Rh2GeSb (Pmc21) by PET-OMAD-S (machine-learned potential) (remark: without LO-TO splitting) -> highest Γ-point phonon frequency 253 cm⁻¹
ZnCs2F5 (P4/mmm), (001) biaxial strain, ε = +2% by r²SCAN -> lattice parameter along the a axis 6.555 angstrom, unit cell dimension c 4.079 angstrom, calculated density 4.038 g/cm^3, mean nearest-neighbour distance 2.223 angstrom, minimum first-shell distance around Cs 3.115 angstrom, d_max from Cs to its first coordination shell 3.278 angstrom
LaNa2CsI6 (R3) by rSCAN (remark: doubtful: it includes the strain energy of another functional's geometry) -> formation energy -1.77 eV per atom
Pd2CdCu3 (P4/mmm) by BEEF-vdW -> electronic density of states near the Fermi level (within about 0.2 eV) 0.304 states/eV per atom
LiK2As (R3m) by PET-OMat-S (machine-learned potential) (remark: doubtful: it relaxed to a cell whose proportions differ from the given one's by over 8%) -> elastic stiffness c44 5.57 GPa, ν (Hill average) 0.183, polycrystalline longitudinal sound velocity 3.124 km/s, vt (polycrystal) 1.946 km/s, elastic Debye temperature θD 198.9 K
AuCsO2 (Cmcm) by r2SCAN+D3(BJ)-ATM -> formation energy -0.91 eV per atom
FeMnNb4Ta4 (Cmmm), uniaxial [010] strain of +1.6% by r2SCAN+SOC -> mean atomic volume 16.5 Å³ per atom
HfTi3Ga4Sb4 (I4mm) by PET-MAD-S 1.6 (machine-learned potential) (remark: without LO-TO splitting) -> highest Γ-point phonon frequency 247 cm⁻¹
ZnP2 (P63/mmc) by optB88-vdW -> mean atomic volume 16.7 Å³ per atom; vs experimental value: ZnP2 (P43212): volume 19.82 Å³/atom (diffraction)
MoV2Si2 (P4/mbm) by r²SCAN -> mean atomic volume 13.4 Å³ per atom
Pd2CoSc3 (P4/mmm) by PBEsol -> lattice parameter along the a axis 3.154 angstrom, unit cell dimension c 9.930 angstrom, calculated density 6.836 g/cm^3, mean nearest-neighbour distance 2.749 angstrom
Cu2Sr4N (I4/mmm) by r2SCAN+SOC -> electronic density of states near the Fermi level (within about 0.2 eV) 0.503 states/eV per atom